Calculated properties

tetragonal ordered YSc₀.₅In₀.₅N₂ (space group No. 99)
functional: r2SCAN
hole eff. mass (directional harmonic avg.): 0.402 m_e

tetragonal MgZn₂SeTe₂ (space group No. 119)
functional: PET-OMat-S+D3(BJ) (machine-learned potential)
lowest ω_opt(Γ) (< 0 if imaginary): 44.11 1/cm
κ_l,avg (300 K): 7.056 W/(m·K)
phonon thermal conductivity κ_ph in the plane normal to c at 300 K: 8.157 W/(m·K)
average κ_L at 300 K (isotopically pure): 7.273 W/(m·K)

cubic AlSb (space group No. 216), +1.5% (110) biaxial strain
functional: PBE+D3
strain energy: 4.586 meV per atom
direction-averaged in-plane stress σ_ip (positive for tension): 1.622 GPa

rocksalt RbH
functional: LDA
highest phonon frequency at q = 0 for the cell used in the calculation: 610.5 1/cm
ν_H: 0.222
polycrystalline longitudinal elastic wave velocity v_l: 3.089 km s⁻¹
v_t (polycrystal): 1.846 km s⁻¹
Debye characteristic temperature from elastic data: 210.4 K

RbN3 (space group P4/mmm), +1.5% biaxial strain in the (100) plane
functional: r2SCAN
strain energy: 1.192 meV per atom
direction-averaged in-plane stress σ_ip (positive for tension): 0.854 GPa

TaNbMo (space group I4mm), on the lattice of TaWMo
functional: PBEsol
DOS within ~0.2 eV of E_F: 0.819 states/eV per atom
average band velocity magnitude at E_F: 5.760 10⁵ m/s
Drude plasma energy ħω_p averaged over directions: 7.701 eV
in-plane Drude plasma frequency: 8.123 eV
ħω_p,c: 6.777 eV
directionally averaged resistivity–mean free path product: 5.966 10⁻¹⁶ Ω m²

cubic CeO₂, +2% uniaxial deformation along [111]
functional: PBEsol
theoretical E_g (direct): 2.031 eV
expt.: unstrained CeO2 (cubic fluorite, Fm-3m): smallest direct gap = 3.27 eV (powder, UV-vis absorption)

diamond cubic Si, at 3 GPa
functional: PBEsol
a-axis lattice constant: 5.381 angstrom
mass density: 2.394 g cm⁻³
mean nearest-neighbour (NN) spacing: 2.330 angstrom
distance from silicon to the closest atom in its first coordination shell: 2.330 angstrom
distance from Si to its farthest first-shell neighbor: 2.330 angstrom
volume change: -2.954 %
expt.: Si (diamond cubic, Fd-3m) at ambient pressure: a = 5.431 Å (300 K); Si (diamond type, Fd-3m) at ambient pressure: density = 2.33 g/cm³

hexagonal close-packed Re
functional: PBE
V/N: 14.9 Å³ per atom
expt.: volume = 14.71 Å³/atom (diffraction)

ZnTe (space group F-43m)
functional: PBEsol
remark: without LO-TO splitting
highest Γ-point phonon frequency: 182 1/cm
expt.: highest zone-centre phonon = 176.8 cm⁻¹ (inelastic neutron scattering at room temperature)

cubic KBa (space group No. 221)
functional: PET-OMAD-S (machine-learned potential)
V/N: 65.9 Å³ per atom

MoTaCN (space group P3m1)
functional: r2SCAN
ΔE_f: -0.58 eV/atom